compound	symmetry	system	method	remark	result	measured
TiP	P63/mmc	-	DFT-PBEsol	-	density of states within about 0.2 eV of the Fermi level 0.351 states/eV per atom	-
CaAgCoAs2	#119	-	DFT-PBEsol	not the ground state	volume 18.2 Å³/atom	-
InGaAs2	P3m1	(11-20) surface, 10.3 Å film	DFT-PBEsol	-	ionization energy 5.01 eV	-
ordered ZrNCl0.5Br0.5	#160	atomically thin sheet, 2 layers	PBE+D3(BJ)	-	cleavage energy 0.30 J/m2	-
NbSiC2	#186	Ta on the Nb site, 1 in 8	DFT-PBE	-	density of states within about 0.4 eV of the Fermi level 0.392 states/eV per atom	-
(001) Ti4VCN4 surface	#71	22.3 Å film	DFT-PBEsol	-	density of states within about 0.2 eV of the Fermi level 0.434 states/eV per atom	-
Fe4Pt5Ni7	Cmm2	-	DFT-PBE	-	density of states within about 0.4 eV of the Fermi level 0.933 states/eV per atom; spin polarisation near the Fermi level -48.68 %; largest spin moment on one atom 3.045 μB	-
ordered In0.5Ga0.25Al0.25Sb0.75As0.25	#38	-	DFT-PBEsol	-	mean distance from As to its 4 nearest neighbours 2.572 Å	-
ordered Ga0.5Al0.5P0.375As0.625	#6	-	DFT-PBEsol	-	lattice constant a 6.829 Å; lattice constant b 3.939 Å; lattice constant c 12.96 Å	-
tetragonal WSi2	#139	neutral H at an interstitial site, 27-atom cell	DFT-PBE	-	density of states within about 0.4 eV of the Fermi level 0.155 states/eV per atom	-
ZnTe	-	(10-10) film, about 7 Å thick, with Se for the outermost Te	PBE+D3(BJ)	-	ionization energy 5.66 eV	-
HfZr2Se6	#12	atomically thin sheet, 1 layer	PBE+D3(BJ)	-	electron affinity 5.10 eV	-
(100) TiGaSb surface	#43	5.3 Å film	DFT-PBEsol	-	surface energy 0.91 J/m2	-
PdSeS	#29	-	hybrid DFT (HSE06)	-	calculated smallest direct gap 1.468 eV	PdSeS (alloy, Pbca): band gap = 0.65 eV
ordered Ge0.75Si0.25O2	#65	N on the O site (site 3 of 3), 1 in 16	DFT (r2SCAN)	-	substitution energy 4.29 eV	-
(11-20) PtCuAl3 surface	#156	6.4 Å film	PET-OMAD-S (machine-learned potential)	-	surface energy 1.31 J/m2	-
ZnCd3Te4	P-43m	neutral Li interstitial, 32-atom cell, from the pure elements	DFT (LDA)	doubtful	formation energy -0.14 eV	-
(11-20) PbSiC2 surface	#156	6.8 Å film	DFT-PBE	-	ionization energy 4.82 eV	-
ordered Mg0.5Zn0.5Sn0.5Ge0.5O3	#146	Cd on the Zn site, 1 in 4	DFT-PBEsol	-	substitution energy 0.85 eV	-
(110) half-Heusler LiZnP surface	-	14.2 Å film	r2SCAN+D3(BJ)	-	ionization energy 4.18 eV	-
(100) rutile-type IrO2 surface	-	6.7 Å film	DFT-PBEsol	-	work function 6.31 eV	-
AlAg3	#221	-	DFT-PBE	-	volume 17.1 Å³/atom	-
(001) bcc Fe surface	-	4.2 Å film	DFT-PBEsol	-	surface energy 2.96 J/m2	Fe (α (bcc), Im-3m): mean surface energy = 2.2 J/m²
TaMoCo6	#187	-	DFT (r2SCAN)	-	density of states within about 0.4 eV of the Fermi level 0.842 states/eV per atom	-
In2SeS	P-3m1	sheet, 1 layer	hybrid DFT (HSE06)	-	calculated band gap 2.63 eV	-
ordered TaAs0.5P0.5	#44	-	DFT-PBE	-	formation energy -0.74 eV/atom	-
V2CB	P4/mmm	-	DFT-PBE	-	volume 9.4 Å³/atom	-
Ti2CN	#164	-	DFT-PBE	-	lattice constant a 2.991 Å; lattice constant c 5.142 Å; density 5.076 g/cm³; mean distance to the nearest neighbour 2.147 Å; shortest distance between two atoms 2.142 Å	-
HfSi2	-	film, in (001) orientation,, about 9 Å thick, with Ti for the outermost Hf	DFT (r2SCAN)	-	work function 4.67 eV	-
full-Heusler FeCo2In	-	-	DFT-PBEsol	-	volume 12.8 Å³/atom	volume = 11.67 Å³/atom (diffraction)
Cu	-	-	DFT-PBE	-	density of states within about 0.4 eV of the Fermi level 0.329 states/eV per atom	-
(110) InSb surface	-	11.5 Å film	PET-MAD-S 1.6+D3(BJ) (machine-learned potential)	-	surface energy 0.58 J/m2	-